First-principles data

formula & symmetry & case & method & remark & result & expt. \\
\hline
trigonal Y$_2$Ge & P31m & Al-on-Ge substitution (site 2 of 2), 1 in 9 & MS-PBEl & - & electronic density of states near the Fermi level (within about 0.4 eV) 1.167 states/eV per atom & - \\
orthorhombic TiAl$_2$ & Pmmn & - & OFR2 & - & calculated band gap E$_g$ 0.0 eV & - \\
cubic GaP & - & Br-on-P substitution, 1 in 16 & WC & - & calculated width of the largest electronic gap close to E$_F$ 1.035 eV; calculated E$_{LUMO}$ − E$_{HOMO}$ 0.000 eV & undoped GaP (F-43m): band gap 2.26 eV (300 K) \\
tetragonal BaLaMn$_2$S$_5$ & P4/mmm & neutral missing La atom, 36-atom cell & MS-PBEl & not the ground state & electronic density of states near the Fermi level (within about 0.4 eV) 0.237 states/eV per atom; spin polarization P close to the Fermi level 78.03 %; net μ$_{spin}$ per cell 33.05 Bohr magnetons; maximum spin magnetic moment on a single atom 3.940 Bohr magnetons & - \\
monoclinic La$_6$AuGa & C2/m & In-on-Ga substitution, 1 in 4 & r²SCAN & doubtful: the cells may differ in a second way, such as a distortion that only some of them made, so their differences needn't come from the stated change & electronic density of states near the Fermi level (within about 0.4 eV) 1.170 states/eV per atom & - \\
Cu2ZnAlTe4 & I-42m & - & r2SCAN+D3(BJ)-ATM & - & electronic density of states near the Fermi level (within about 0.4 eV) 0.441 states/eV per atom & - \\
BaIrGa2 & P63/mmc & (10-10) surface, 3.7 Å film & HSE06 & - & electronic density of states near the Fermi level (within about 0.2 eV) 0.503 states/eV per atom & - \\
tetragonal RuCo$_2$Al$_3$ & P4/mmm & - & HSE12 & - & electronic density of states near the Fermi level (within about 0.2 eV) 0.206 states/eV per atom & - \\
cubic SrGeF$_6$ & Fm$\bar{3}$m & (110)-oriented surface, 14.9 Å film & r²SCAN & - & calculated band gap E$_g$ 5.7 eV & - \\
La$_3$Ag$_2$Zn & - & (110) slab, about 11 Å thick ({110} on the underlying cubic axes), with Y for the outermost La & PBEsol+D3(BJ)-ATM & - & electronic density of states near the Fermi level (within about 0.2 eV) 1.082 states/eV per atom & - \\
johachidolite (CaAlB$_3$O$_7$) & - & Ge-on-Al substitution, 1 in 4 & PBEsol & - & substitution energy 6.0 eV & - \\
tetragonal CsAuC$_2$ & P4/mmm & (110)-oriented surface, 10.0 Å film & HSEsol & - & electron affinity (EA) 2.4 eV & - \\